Simulation summary

Q: What does SevenNet-l3i5+D3(BJ) (machine-learned potential) give for Mg2CdHgTe4 in P3m1 (-2% biaxial strain in the (0001) plane)?
A: The strain energy is 5.154 meV per atom and the average in-plane stress (tensile positive) is -1.240 GPa.

Task: estimate the PBEsol result for ZnZr2Mg in P4/mmm (remark: doubtful).
Answer: mean Fermi velocity ⟨v_F⟩ 3.615 10⁵ m/s

Q: What does LDA give for Hg4Se3Te in R3m?
A: The lowest optical-branch frequency at the BZ center (negative for an imaginary mode) is 17.15 cm⁻¹.

Q: What does PBEsol give for CaSiAs2 in I-42d (remark: without LO-TO splitting)?
A: The maximum zone-center phonon frequency (no LO-TO splitting) is 411 cm⁻¹.

Q: What does r²SCAN give for Pd3Ba2P in Pmm2?
A: The formation energy is -0.79 eV/atom.

Task: estimate the PBEsol+DMFT result for AlHfNb in Imma.
Answer: largest persistent d-electron local moment in the paramagnet 0.170 μB, maximum instantaneous local moment of a d shell 1.782 μB and quasiparticle mass enhancement 1.093

Task: estimate the LDA result for Rb2VCl3F in Immm (+1.6% uniaxial strain along [001]) (remark: not the ground state).
Answer: calculated band gap 0.00 eV

Task: estimate the PBEsol result for BiHgBaRb in F-43m (remark: doubtful).
Answer: direction-averaged optical dielectric constant 19.75, orientation-averaged phonon thermal conductivity at 300 K 0.376 W m-1 K-1, directionally averaged lattice thermal conductivity at 300 K without isotope scattering 0.376 W m-1 K-1 and orientationally averaged refractive index in the long-wavelength limit 4.444

Q: What does r²SCAN give for Ca2SrS3 in P-3m1?
A: The directional harmonic mean hole mass ⟨1/m_h*⟩⁻¹ is 0.537 m0.

In the lab, PtTe2 (layered 1T, P-3m1) shows a band gap of 0.5 eV (monolayer, scanning tunneling spectroscopy).
Q: What does HSE06 give for PtTe2 in Pa-3?
A: The calculated band gap is 0.00 eV.

Task: estimate the PBEsol result for HfGeTe in P4/nmm (remark: doubtful).
Answer: electronic density of states near the Fermi level (within about 0.2 eV) 0.155 states/eV per atom

Q: What does CHGNet 0.3.0 (machine-learned potential) give for AlBNP in Pmm2 (biaxial ε_∥ = -3%, (010) plane) (remark: doubtful: it relaxed to a cell whose proportions differ from the given one's by over 8%)?
A: The cell volume per atom is 11.4 A^3/atom.

Task: estimate the r2SCAN+D3(BJ)-ATM result for PdNa2O3 in C2/m.
Answer: lowest optical-branch frequency at the BZ center (negative for an imaginary mode) 147.9 cm⁻¹, direction-averaged optical dielectric constant 5.550 and orientationally averaged refractive index in the long-wavelength limit 2.356

Q: What does r²SCAN give for Ni3Fe in I4/mmm (constrained to the FePd3 lattice)?
A: The lowest optical-branch frequency at the BZ center (negative for an imaginary mode) is -214.4 cm⁻¹.

Q: What does r²SCAN give for RbYSe2 in R3m (on the lattice of KYSe2)?
A: The mean nearest-neighbor separation is 2.980 Å and the average Rb-site bond length (6 nearest neighbors) is 3.357 Å.

Task: estimate the WC result for BiIn2Se in R-3m (constrained to the In2BiTe lattice).
Answer: electronic density of states near the Fermi level (within about 0.2 eV) 0.469 states/eV per atom and mean Fermi velocity ⟨v_F⟩ 7.915 10⁵ m/s

Task: estimate the r2SCAN+D4 result for KInSi in P-6m2.
Answer: formation energy -0.08 eV/atom

Q: What does SG4 give for pyrite-type PbO2 in Pa-3 (+4.5% shear strain between [110] and [001])?
A: The lowest optical-branch frequency at the BZ center (negative for an imaginary mode) is -52.36 cm⁻¹.

Q: What does HLE16 give for Hg3Cd2Te5 in I-4m2?
A: The CBM effective mass is 0.04 m0.

Q: What does OFR2 give for KCsH2Cl4 in I422?
A: The calculated smallest direct gap is 5.572 eV.

Q: What does PBEsol give for MgCdHg2Te4 in Pm?
A: The calculated band gap is 0.29 eV.

Q: What does MACE-MPA-0 (machine-learned potential) give for GaV3O6 in R3 (remark: without LO-TO splitting)?
A: The maximum zone-center phonon frequency (no LO-TO splitting) is 696 cm⁻¹.

Q: What does HISS give for Sn2PbSrO6 in Imm2?
A: The calculated smallest direct gap is 4.722 eV.

Task: estimate the HSE06 result for InAsO4 in I-4 (remark: doubtful: two programs disagree under PBEsol).
Answer: unit-cell edge length c 7.861 Å